Calculated properties

| Compound | Symmetry | Case | Theory | Remark | Magnetic moment per atom [μB/atom] | expt. |
|---|---|---|---|---|---|---|
| L12 CoNi3 | Pm-3m | +2.4% equibiaxial strain in (001) | DFT (LDA) | - | 0.87 | unstrained CoNi3 (Fm-3m): saturation moment per atom = 0.9 μB (extrapolated to 0 K and infinite field, magnetic induction) |
| tetragonal Au4Mn | I4/m | - | BEEF-vdW | - | 0.85 | saturation moment per atom = 0.83 μB (Ni4Mo type, extrapolated to 0 K) |
| VTi2S3Se3 | P3m1 | - | optB88-vdW | - | 0.09 | - |
| Li2ReBr6 | R-3 | - | DFT-r2SCAN | not the ground state | 0.33 | - |
| tetragonal Ni2CoFe | P4/mmm | -2% equibiaxial strain in (001) | SCAN | - | 1.46 | - |
| cubic Cu7Ti | Fm-3m | - | PBEsol+SOC | - | 0.09 | - |
| CrIr3 | Pm-3m | - | SCAN+rVV10 | - | 0.32 | - |
| Ru5Pb3 | Cmmm | - | DFT (LDA) | - | 0.10 | - |
| cubic IrV | Pm-3m | - | DFT (LDA) | - | 0.54 | - |
| orthorhombic NiIrMnMo | Pmmm | - | DFT-r2SCAN | doubtful | 0.44 | - |
| tetragonal WMnSr2O6 | I4/m | - | DFT-r2SCAN | not the ground state | 0.50 | - |
| fct iron platinum | - | +3% strain along the [100] axis, no transverse cell relaxation | HSE12s | - | 1.92 | unstrained FePt (P4/mmm): net moment = 1.7 μB/atom |
| Ni3Ag | Pm-3m | on the lattice of Ni3In | DFT-r2SCAN | - | 0.46 | - |
| rhombohedral RhCdF6 | R-3 | - | DFT-HSE06 | - | 0.12 | - |
| monoclinic VNbGaCrO8 | Cm | - | PBEsol+U | - | 0.25 | - |
| corundum-type divanadium trioxide | - | - | vdW-DF-cx | - | 0.48 | - |
| rhombohedral CuCaF6 | R-3 | +1.6% equibiaxial strain in (0001) | DFT-r2SCAN | - | 0.12 | - |
| Cr2NiPt5 | I4/mmm | - | DFT-PBEsol | - | 0.63 | - |
| cubic CoIrMnGe | F-43m | at 12 gigapascals | DFT (LDA) | - | 1.25 | - |
| tetragonal SnGaMn | I4mm | - | DFT-HSE06 | - | 0.00 | - |
| GdCuMnGe2 | I-4m2 | - | PBEsol+U | - | 2.05 | - |
| tetragonal CuCo2Nb | P4/mmm | in the NbRh2Cu lattice | DFT-PBEsol | - | 0.00 | - |
| tetragonal TiLaBN | P4/nmm | - | DFT-PBEsol | - | 0.25 | - |
| orthorhombic Fe5Ti | Cmmm | - | AM05 | doubtful | 1.62 | - |